orthorhombic Pb₂ZrSnO₆ (space group Pmm2, orthorhombic), -1% isotropic strain within the (001) plane by GW (G0W0@r2SCAN) → calculated Eg^dir 3.870 eV
monoclinic B₄NP₂As (space group Pm, monoclinic) by r2SCANh (remark: doubtful) → calculated Eg^dir 0.965 eV
rhombohedral caesium hexafluorotantalate (CsTaF₆) (space group R3̄, rhombohedral) by HSE06 → calculated Eg^dir 8.165 eV
rhombohedral Ca₂AuO₂Cl (space group R3̄m, rhombohedral), +2% isotropic strain within the (0001) plane by RS-DDH → calculated Eg^dir 4.901 eV
M-diniobium pentoxide by r2SCAN+rVV10 → calculated Eg^dir 2.373 eV; vs measured: Nb2O5 (orthorhombic, Pbam): band gap 3.5 eV
tetragonal Ba₄Hf₃O₁₀ (space group I4/mmm, tetragonal) by mTASK → calculated Eg^dir 5.300 eV
cubic Mg₂RuH₆ (space group Fm3̄m, cubic), pressure: 12 GPa by r2SCAN-L → calculated Eg^dir 3.401 eV
magnesium metagermanate ilmenite by HSE06 → calculated Eg^dir 6.158 eV, harmonic average of the effective mass of holes over crystal directions 1.690 m0; vs measured: MgGeO3 (Pbca): optical gap 5.68 eV (polycrystal, 295 K, diffuse reflectance)
orthorhombic ordered TlOCl₀.₅Br₀.₅ (space group Pmm2, orthorhombic) by DD-PBE0 → calculated Eg^dir 2.201 eV
monoclinic C₆H₈N₂O₃ (space group C2/c, monoclinic), pressure: 3 GPa by rVV10 → calculated Eg^dir 3.010 eV
NaPbCoH6 (space group Cm) by r2SCANh → calculated Eg^dir 2.965 eV
orthorhombic LiSb₃O₄Br₂ (space group Amm2, orthorhombic) by HSE06 → calculated Eg^dir 3.470 eV, harmonic average of the effective mass of holes over crystal directions 0.847 m0
BaSbAsO6 (space group P312) by PBEsol → calculated Eg^dir 3.275 eV
orthorhombic barium silicide, pressure: 4 GPa by PBEsol → calculated Eg^dir 0.510 eV; vs measured: BaSi2 (Pnma): smallest direct gap 1.39 eV (film, 500 nm, 295 K, direct absorption edge from photocurrent spectrum)
triclinic C₃₀H₁₂O₄ (space group P1̄, triclinic), pressure: 6 GPa by HSE06+D3 → calculated Eg^dir 1.809 eV, harmonic average of the effective mass of holes over crystal directions 1.020 m0; vs measured: C30H12O4 (P-1): optical gap 2.2 eV (film, UV-vis absorption onset)
orthorhombic ordered Mg₀.₅Zn₀.₅O (space group Pmmn, orthorhombic) by HSE06 → calculated Eg^dir 4.746 eV; vs measured: Mg0.5Zn0.5O (alloy, P63mc): band gap 4.5 eV (film)